Computed values

HSE06 predicts that a sheet of NaAlI4 has a calculated minimum vertical band gap of 2.787 eV.
GW (G₀W₀@PBEsol) gives GeO₂ in I4₁/amd (cell parameters taken from TiO₂) a calculated minimum vertical band gap of 3.747 eV. When unstrained GeO2 (rutile, P42/mnm) is measured, the band gap is 4.68 eV.
HSE06@PBE predicts that RuZrN₂ in R3̄m (ε = +3% along [112̄0], all other strain components zero) has a calculated minimum vertical band gap of 1.903 eV.
HSE06@PBE predicts that ZnPb₂STe₂ in P3m1 has a calculated minimum vertical band gap of 1.530 eV.
GW (G₀W₀@PBE) predicts that MoWSeTe₃ in P3m1 (remark: doubtful) has a calculated minimum vertical band gap of 1.359 eV.
HSE06@PBE predicts that Nowotny–Juza ZnLiP (+1% uniaxial deformation along [001]) has a calculated minimum vertical band gap of 2.617 eV.
LDA predicts that Ge₅SSeTe₃ in Cm (+1% uniaxial deformation along [010]) has a calculated minimum vertical band gap of 0.444 eV.
GW (G₀W₀@PBE) predicts that ordered ZnS₀.₅Te₀.₅ in P4̄m2 (ε_biax = -3% in the (001) plane) has a calculated minimum vertical band gap of 1.492 eV.
LDA gives GaYBa₂Te₅ in Cmc2₁ a calculated minimum vertical band gap of 0.249 eV. In experiments on it, the band gap is 1.08 eV (powder, diffuse reflectance).
HSE06 predicts that Ge7Si in Pmm2 (-1.5% biaxial strain in the (100) plane) (remark: doubtful: the step to a band edge, which was taken from another method's bands, may not hold here) has a calculated minimum vertical band gap of 0.948 eV.
HSE06 predicts that SnZrSr₂O₆ in Fm3̄m has a calculated minimum vertical band gap of 5.859 eV.
HSEsol predicts that VOF3 in Pnc2 has a calculated minimum vertical band gap of 3.505 eV.
HSEsol gives MoSTe in P6₃mc a calculated minimum vertical band gap of 1.847 eV.
HSE06@PBE gives ordered AlSe₀.₅S₀.₅ in Pmn2₁ (+1% uniaxial deformation along [001]) a calculated minimum vertical band gap of 2.474 eV.
HSEsol predicts that ZrTiO4 in P4/mmm has a calculated minimum vertical band gap of 2.915 eV. Experiment gives ZrTiO4 (alloy, Pbcn) a band gap of 3.65 eV (diffuse reflectance at room temperature).
r²SCAN gives ordered Ge₀.₁₂₅Si₀.₈₇₅C in Cm a calculated minimum vertical band gap of 2.658 eV.